Computed values

[PET-OMat-S (machine-learned potential)] LaMnFeSi2 [I-4m2] (remark: without LO-TO splitting): highest zone-center phonon frequency = 388 cm-1
[HSEsol] ordered Sn0.5Ge0.5O2 [Cmmm]: theoretical smallest direct gap = 3.232 eV
[PET-OMat-S (machine-learned potential)] CsRb2InCl6 [R3]: elastic constant C44 = 6.23 GPa, Poisson's ratio (Hill average) = 0.324, longitudinal speed of sound in a polycrystal = 2.703 km/s, transverse speed of sound in a polycrystal = 1.380 km/s, elastic Debye temperature = 137.1 K
[DFT-r2SCAN] CaCd2Ga2N4 [Cm]: formation energy = -0.26 eV/atom
[PET-OMat-S (machine-learned potential)] ordered Ta1.5Nb0.5Mo [P4/mmm]: volume = 17.3 Å³/atom
[DFT-PBEsol] MgCdZn4Te6 [Pmm2]: mean electron effective mass = 0.09 m_e
[RS-DDH] Mg2SiO4 [Cmc21], at 5 GPa: theoretical smallest direct gap = 8.515 eV; vs measured: Mg2SiO4 (forsterite, Pnma) at ambient pressure: band gap = 8.7 eV (300 K, normal-incidence specular reflectance)
[DFT-HSE06] Cu3Au-type PtCu3, +2.4% biaxial strain in the (001) plane, other dimensions held: density of states within about 0.2 eV of the Fermi level = 0.278 states/eV per atom, mean Fermi velocity = 8.738 10⁵ m/s, energy relative to the unstrained cell = 14.30 meV/atom, mean in-plane stress, positive in tension = 6.962 GPa
[DFT-r2SCAN] Sc2InGaN4 [Amm2], -1.2% uniaxial strain along [100]: longest distance from N to its first shell of neighbours = 2.166 Å, mean transverse strain = 0.369 %
[DFT-r2SCAN] TaPtSi [Pnma]: elastic Debye temperature = 317.8 K; vs measured: Debye temperature = 318 K (polycrystal, calorimetric, low-temperature specific heat)
[SCAN+rVV10] TiGeO4 [I-4m2], -3% biaxial strain in the (001) plane: energy relative to the unstrained cell = 23.25 meV/atom, mean in-plane stress, positive in tension = -10.30 GPa
[mBJ] LuScTa2O8 [P2]: theoretical band gap = 5.15 eV